Simulation summary

PBE+D3(BJ) run on InGa2Al3N6 (P3m1), -3% uniaxial strain along [0001], other dimensions held finished: computed smallest direct gap = 1.462 eV
PET-OMat-S+D3(BJ) (machine-learned potential) run on MgGeN2 (P3m1, trigonal) finished: formation energy = -0.54 eV/atom
DFT (r2SCAN) run on Sn2SiGeO8 (Immm, orthorhombic) finished: volume = 10.3 Å³/atom
HSE06@PBE run on Sr2PdO3 (Immm, orthorhombic) finished: computed band gap = 1.90 eV
DFT (PBE) run on PbGeSeS3 (P1, triclinic), on the lattice of SnGeSeS3 finished: hole mass (harmonic mean over directions) = 0.698 m_e
revPBE run on Sr2ZrHfO6 (P4/mmm), at 16 GPa finished: mean electron effective mass = 0.46 m_e
DFT (PBE) run on CeAuSb2 (P4/nmm, tetragonal) finished: largest spin moment on one atom = 0.502 μB; vs experiment: ordered moment 1.8 μB (for Ce, give or take 0.2, the amplitude of a sinusoidal spin-density wave, at 2 K, by neutron diffraction, on a single crystal)
GW (G0W0@PBE) run on SrZrO3 (Pm-3m, cubic), on the lattice of SrTiO3 finished: computed smallest direct gap = 5.231 eV
PBE+D3(BJ) run on Cd2AsI (R3m) finished: lowest optical phonon at the zone centre (negative if imaginary) = 28.52 cm⁻¹
DFT (r2SCAN) run on HfZrSe4 (P21/m, monoclinic), -1% uniaxial strain along [100] finished: longest distance from Se to its first shell of neighbours = 3.017 Å, mean transverse strain = 0.297 %
TPSS run on Co3NiTi2 (Amm2, orthorhombic) finished: computed band gap = 0.00 eV
SevenNet-l3i5 (machine-learned potential) run on RuCo2TiSi8 (P4/mmm, tetragonal) finished: elastic constant C44 = 73.10 GPa, Poisson's ratio (Hill average) = 0.391, longitudinal speed of sound in a polycrystal = 6.308 km/s, transverse speed of sound in a polycrystal = 2.672 km/s, elastic Debye temperature = 370.0 K
DFT (LDA) run on B1 AlP finished: density of states within about 0.2 eV of the Fermi level = 0.337 states/eV per atom, mean Fermi velocity = 6.625 10⁵ m/s, energy relative to the wurtzite structure = 218.1 meV/atom
rev-vdW-DF2 run on NbMoTe4 (P-6m2, hexagonal), +3.6% biaxial strain in the (0001) plane (remark: doubtful) finished: energy relative to the unstrained cell = 26.67 meV/atom
MACE-MPA-0 (machine-learned potential) run on TiCo (P-6m2, hexagonal) finished: volume = 13.6 Å³/atom
r2SCAN+D3(BJ) run on In2GaAlAs4 (Pmm2, orthorhombic) finished: bulk modulus = 68 GPa
PBE0@PBE run on Ag6STeI2 (C2), -1.5% uniaxial strain along [001] finished: computed smallest direct gap = 2.064 eV
PET-OMat-S+D3(BJ) (machine-learned potential) run on CuPt-ordered In2PAs (R3m) finished: bulk modulus = 59 GPa
PET-MAD-S 1.6 (machine-learned potential) run on InSc3Al2N6 (Cm) finished: bulk modulus = 170 GPa
revTPSS run on SiGe (P3m1, trigonal) finished: formation energy = 0.03 eV/atom
DFT (PBE) run on CdZnGa4O8 (C2/m, monoclinic), -0.5% biaxial strain in the (001) plane finished: volume = 11.3 Å³/atom
DFT (PBE) run on PbSe (P63/mmc, hexagonal) finished: computed band gap = 1.09 eV; vs experiment: PbSe (phase not stated): band gap 0.27 eV (bulk)
PET-OMat-S (machine-learned potential) run on MgHgZn2 (Fm-3m, cubic) finished: elastic constant C11 = 21.79 GPa, elastic constant C12 = 64.83 GPa, elastic constant C44 = 3.47 GPa
DFT (r2SCAN) run on TaC (P3m1, trigonal), at 2 GPa finished: volume = 13.8 Å³/atom; vs experiment: TaC (Fm-3m) at ambient pressure: volume 11.04 Å³/atom (diffraction)
vdW-DF-cx run on Zr2TiMoSe8 (P2/m, monoclinic) (remark: doubtful: the average over energy may be far from the value at the Fermi level itself, and can even change the other way) finished: density of states within about 0.4 eV of the Fermi level = 0.459 states/eV per atom
revPBE+D3(BJ) run on La2CdS4 (I-42d, tetragonal) finished: computed band gap = 1.86 eV; vs experiment: La2CdS4 (Th3P4 type, I-43d): band gap 2.6 eV
SCAN run on MoSe2, freestanding sheet, +1% uniaxial strain along a shortest lattice vector finished: computed band gap = 1.54 eV
DFT (r2SCAN) run on FePtNi2 (Pmmm, orthorhombic), +1.6% biaxial strain in the (001) plane, other dimensions held finished: density of states within about 0.2 eV of the Fermi level = 0.804 states/eV per atom, mean Fermi velocity = 3.303 10⁵ m/s, spin polarisation near the Fermi level = -61.48 %, largest spin moment on one atom = 3.183 μB
HSE06@PBE run on Y3AlO6 (Cm) finished: computed smallest direct gap = 5.004 eV
rev-vdW-DF2 run on Sn2GeSe6 (P-31m, trigonal) finished: formation energy = -0.25 eV/atom
r2SCAN+D3(BJ) run on PbSnBr6 (P312) finished: lattice constant a = 7.170 Å, lattice constant c = 6.460 Å, density = 4.650 g/cm³, mean distance to the nearest neighbour = 2.682 Å
GFN1-xTB (tight binding) run on W3MoSe8 (Pmm2), -1.6% uniaxial strain along [100] finished: hole mass (harmonic mean over directions) = 0.823 m_e, energy relative to the unstrained cell = 2.648 meV/atom, uniaxial stress, positive in tension = -2.844 GPa